First-principles data

| formula | space group | case | measured | functional | remark | result |
|---|---|---|---|---|---|---|
| Co2Sn3Te3 | R-3 | - | - | r2SCAN+rVV10 | - | atomic volume 23.5 Å³/atom |
| Ni6In2O9 (nickel indium oxide) | R-3 | - | - | r2SCAN+U | - | theoretical density 6.80 g cm⁻³; decomposition energy ΔEd (compound minus competing phases) 72 meV per atom |
| Cs2AgTaTe4 | Fddd | - | - | r2SCAN+rVV10 | - | theoretical band gap 1.74 eV |
| Ra3Hf8N12 (radium hafnium nitride) | P-3m1 | - | - | r2SCAN meta-GGA | - | theoretical density 10.93 g cm⁻³; decomposition energy ΔEd (compound minus competing phases) 56 meV per atom; E_coh 6.52 eV atom⁻¹; electronic DOS g(EF) 0.16 per eV per atom |
| Na2AgSbO4 | P2/c | - | - | DFT (PBEsol) | - | magnetic moment per atom 0.00 Bohr magnetons per atom |
| Nb5CuSn4 | P4/mmm | - | - | r2SCAN+rVV10 | - | heat of formation 0.09 eV atom⁻¹ |
| Mg2NiO3 (magnesium nickel oxide) | C2/m | - | - | r2SCAN+U | - | theoretical band gap 4.11 eV |
| Ni4MnGe3O12 | R-3 | - | - | r2SCAN+U | - | magnetic moment per atom 0.25 Bohr magnetons per atom |
| W9TlAs2 (tungsten thallium arsenide) | P4/mmm | - | - | r2SCAN meta-GGA | - | theoretical density 15.98 g cm⁻³; decomposition energy ΔEd (compound minus competing phases) 71 meV per atom; E_coh 6.59 eV atom⁻¹; electronic DOS g(EF) 0.52 per eV per atom |
| Fe3Rh2Ga | P-3m1 | - | - | r2SCAN meta-GGA | - | heat of formation -0.34 eV atom⁻¹ |
| intermetallic Mn2Pd5Sn | Pbam | - | - | r2SCAN meta-GGA | - | heat of formation -0.52 eV atom⁻¹ |
| tetragonal lanthanum vanadate | I41/amd | - | LaVO4 (monoclinic monazite, P21/c): band gap 3.5 eV (powder) | G0W0 with spin-orbit coupling | - | theoretical band gap 5.22 eV |
| MnU4N8 (manganese uranium nitride) | P-1 | - | - | r2SCAN meta-GGA | - | magnetic moment per atom 0.54 Bohr magnetons per atom |
| AgBi2TaTe2O10 | P-1 | (1-10)-oriented surface | - | r2SCAN meta-GGA | - | specific surface energy 0.41 J/m^2 |
| Ag3HgRu4O12 (silver mercury ruthenium oxide) | P1 | - | - | r2SCAN meta-GGA | - | atomic volume 13.1 Å³/atom |
| KBa14GdNi16O32 | Pm | - | - | r2SCAN+U | - | theoretical density 5.94 g cm⁻³; decomposition energy ΔEd (compound minus competing phases) 55 meV per atom |
| InTaO3 (indium tantalum oxide) | Fd-3m | (331)-oriented surface | - | r2SCAN meta-GGA | perhaps lowered by a distortion | specific surface energy 0.98 J/m^2 |
| intermetallic PaPdGa4Sn | P4/mmm | - | - | r2SCAN meta-GGA | - | G 53 GPa; E-modulus 135 GPa |
| Cu2MoTe4 (copper molybdenum telluride) | I-42m | start: r²SCAN | - | G₀W₀@r2SCAN | - | minimum direct gap from r²SCAN-based G₀W₀ 1.06 eV; lowest direct bandgap relative to the fundamental bandgap (one-shot GW from r2SCAN) 0.10 eV |
| TiVMoN3 (titanium vanadium molybdenum nitride) | P-6 | - | - | r2SCAN meta-GGA | - | atomic volume 9.9 Å³/atom |
| TlGa3Mo3O11 | P63mc | - | - | HSE06 hybrid DFT | - | theoretical minimum direct energy gap 2.30 eV; theoretical band-gap energy (incl. SOC) 2.22 eV |
| K2W7S16 (potassium tungsten sulfide) | Pc | (10-1)-oriented surface | - | r2SCAN+rVV10 | may be polar | specific surface energy 0.68 J/m^2 |
| Ba8Pt3Bi3 | R3 | - | - | r2SCAN+rVV10 | - | magnetic moment per atom 0.00 Bohr magnetons per atom |
| RuTaO5 (ruthenium tantalum oxide) | Cc | - | - | HSE06 hybrid DFT | - | theoretical minimum direct energy gap 2.10 eV; theoretical density 7.58 g cm⁻³; decomposition energy ΔEd (compound minus competing phases) 95 meV per atom |
| RbAlSi | P4/nmm | - | - | r2SCAN meta-GGA | - | theoretical density 2.87 g cm⁻³; decomposition energy ΔEd (compound minus competing phases) -30 meV per atom; E_coh 3.12 eV atom⁻¹; electronic DOS g(EF) 0.16 per eV per atom |
| MgGeSeCl2 | P3m1 | - | - | r2SCAN meta-GGA | - | G 10 GPa; E-modulus 24 GPa |
| HgCdO2 | R-3m | - | - | HSE06 hybrid DFT | - | theoretical minimum direct energy gap 2.02 eV; theoretical density 8.61 g cm⁻³; decomposition energy ΔEd (compound minus competing phases) -26 meV per atom |
| Ba3Mo2O7 (barium molybdenum oxide) | I4/mmm | - | - | r2SCAN meta-GGA | - | G 67 GPa; E-modulus 172 GPa |
| AcNi2As2 (actinium nickel arsenide) | I4/mmm | (001)-oriented surface, spin-paired calculation | - | r2SCAN meta-GGA | - | specific surface energy 1.06 J/m^2 |
| Cs2KB6O10Br | Cm | - | - | r2SCAN meta-GGA | - | electron self-trapping energy 1.02 eV; self-trapped electron level depth 3.36 eV |
| Al(PO3NH3)(SO4) | P3 | (01-11)-oriented surface | - | r2SCAN+rVV10 | may be polar | specific surface energy 1.81 J/m^2 |
| LaAg3Se3 (lanthanum silver selenide) | R-3 | - | - | r2SCAN+rVV10 | - | bulk modulus K 48 GPa |